Computed values

Calculations on Zn3CdS2Se2 in R3m ((11-20) plane strained biaxially by -1.2%) with r2SCAN meta-GGA yield a volume per atom of 22.2 Å³/atom.
With PBE+U, we obtain for Pt4Co3CaO12 in Im-3 a volume per atom of 11.1 Å³/atom.
Calculations on chalcopyrite CdSiAs2 in I-42d with DFT (PBE) yield a volume per atom of 24.8 Å³/atom.
With EAM (force field), we obtain for NiPdCoFe in Pmmm a volume per atom of 12.3 Å³/atom.
With PW91, we obtain for Ga3In3K2 in R3m a volume per atom of 28.0 Å³/atom.
Calculations on NbHf5C6 in C2/m ((001) plane strained biaxially by +2%) with MACE-MPA-0 (machine-learned potential) yield a volume per atom of 12.7 Å³/atom.
Calculations on Al2NAs in P3m1 with DFT (PBE) yield a volume per atom of 16.3 Å³/atom.
Measurements on unstrained SbSI (Pnma) find a volume of 29.73 Å³/atom (diffraction). Calculations on SbSI in P21/m (uniaxial [100] strain of -1%) with rev-vdW-DF2 yield a volume per atom of 33.4 Å³/atom.
With DFT (PBEsol), we obtain for Ti2CN in Pmmn (+1.6% uniaxial strain along [100]) a volume per atom of 9.7 Å³/atom.
With GFN1-xTB (tight binding), we obtain for TaSi5C4Ge2 in P3m1 a volume per atom of 14.6 Å³/atom.
When MgF2 (P42/mnm) is measured, the volume is 10.87 Å³/atom (diffraction). Calculations on MgF2 in Imma with PET-OMat-S+D3(BJ) (machine-learned potential) yield a volume per atom of 18.5 Å³/atom.
Calculations on SiGe in Iba2 with MACE-MPA-0 (machine-learned potential) yield a volume per atom of 19.8 Å³/atom.
Calculations on LiBS2 in P3m1 (-1% uniaxial strain along [0001]) with rev-vdW-DF2 yield a volume per atom of 15.0 Å³/atom.
Calculations on Ti3ZrSi4 in Pmmm with DFT-LDA yield a volume per atom of 14.6 Å³/atom.
With PET-MAD-S 1.6+D3(BJ) (machine-learned potential), we obtain for GeSSe in P3m1 a volume per atom of 21.1 Å³/atom.
With DFT (PBEsol), we obtain for ZrSnN2 in Ima2 a volume per atom of 16.9 Å³/atom.
When LiRhAl2 (Fm-3m) is measured, the volume is 13.35 Å³/atom (diffraction). Calculations on LiRhAl2 in Fm-3m with PET-OMat-S (machine-learned potential) yield a volume per atom of 13.7 Å³/atom.
As measured, W (Im-3m) has a volume of 15.85 Å³/atom (diffraction). With DFT (PBE), we obtain for W a volume per atom of 16.2 Å³/atom.
Measurements on MgO (Fm-3m) find a volume of 9.34 Å³/atom (diffraction). With SCAN, we obtain for wurtzite MgO in P63mc a volume per atom of 11.6 Å³/atom.
Calculations on LiPd4AgAl2 in R-3m with DFT (PBEsol) yield a volume per atom of 14.1 Å³/atom.
Measurements on unstrained ZnNi (P4/mmm) find a volume of 12.19 Å³/atom (diffraction). With DFT (PBE), we obtain for L10 ZnNi in P4/mmm ((001) plane strained biaxially by +2%) a volume per atom of 12.2 Å³/atom.
Calculations on gamma-InSe in R3m (+2.25% uniaxial strain along [11-20]) with PET-MAD-S 1.6+D3(BJ) (machine-learned potential) yield a volume per atom of 29.5 Å³/atom.
Measurements on unstrained RbCl (Fm-3m) find a volume of 35.60 Å³/atom (diffraction). Calculations on RbCl in Pm-3m ((110) plane strained biaxially by +2.4%) with rSCAN yield a volume per atom of 30.9 Å³/atom.
Calculations on NbScO4 in P-4m2 with DFT (PBE) yield a volume per atom of 10.8 Å³/atom.
With DFT (PBEsol), we obtain for Cs3CuO in P63/mmc (+0.5% uniaxial strain along [1-100]) a volume per atom of 36.7 Å³/atom.
With PET-OMAD-S (machine-learned potential), we obtain for SrAuSi3 in I4mm (+2.25% biaxial strain in the (001) plane) a volume per atom of 19.4 Å³/atom.
With PET-OMat-S (machine-learned potential), we obtain for CrWN2 in P3m1 (remark: doubtful: it relaxed to a cell whose proportions differ from the given one's by over 8%) a volume per atom of 11.1 Å³/atom.
Calculations on Ti3Ba4O10 in Cmce (uniaxial [010] strain of +2.4%) with rigid-ion Morse (force field) (remark: doubtful) yield a volume per atom of 14.0 Å³/atom.
With DFT (PBEsol), we obtain for Ba2ZrTiO6 in Fm-3m (started as Fm-3m) a volume per atom of 13.6 Å³/atom.
Experiment gives Al2SrB2O7 (R32) a volume of 13.84 Å³/atom (diffraction). With PW91, we obtain for Al2SrB2O7 in R32 a volume per atom of 14.3 Å³/atom.
With DFT (PBEsol), we obtain for AlGa2P3 in P3m1 (uniaxial [0001] strain of -2%) a volume per atom of 20.0 Å³/atom.
With MACE-MPA-0 (machine-learned potential), we obtain for NaLiCu2S2 in Immm a volume per atom of 23.2 Å³/atom.